| crystal | symmetry | system | theory | remark | mean atomic volume [A^3/atom] | experimental value |
|---|---|---|---|---|---|---|
| CdZn₂SeTe₂ | P3m1, No. 156 | - | PET-MAD-S 1.6 (machine-learned potential) | - | 28.6 | - |
| chalcopyrite CuGaSe2 | I-42d | - | DFT-PBEsol | - | 21.5 | volume = 21.76 Å³/atom (293 K, diffraction) |
| Ta₃ZrVN₅ | P3m1, No. 156 | - | r2SCAN+SOC | - | 10.6 | - |
| Ga₂Al₂As₃Sb | C2, No. 5 | - | r2SCAN+rVV10 | - | 24.1 | - |
| Co₂SiGe₂ | P3̄m1, No. 164 | - | SevenNet-l3i5 (machine-learned potential) | - | 13.3 | - |
| HfPtPdCu | I-4m2 | - | r2SCAN+rVV10 | - | 15.2 | - |
| MgFe2O3 | C2/m | - | PET-OMat-S (machine-learned potential) | not the ground state; doubtful | 10.3 | - |
| Al₄CO₄ | Cmc2₁, No. 36 | uniaxial strain ∥ [010]: -1% | PET-MAD-S 1.6 (machine-learned potential) | - | 12.3 | unstrained Al4CO4 (Cmc21): volume = 12.46 Å³/atom (diffraction) |
| Zn₂Ge₂PAs₃ | C2, No. 5 | - | r2SCANh | - | 21.7 | - |
| CsCl-type RhAl | - | -3% equibiaxial strain in (110) | r2SCAN-L | - | 12.8 | - |
| Pb₇S₃Se₄ | R3m, No. 160 | - | DFT (LDA) | - | 25.9 | - |
| Al₃BP₃As | Pmm2, No. 25 | - | HSE03+SOC | - | 18.7 | - |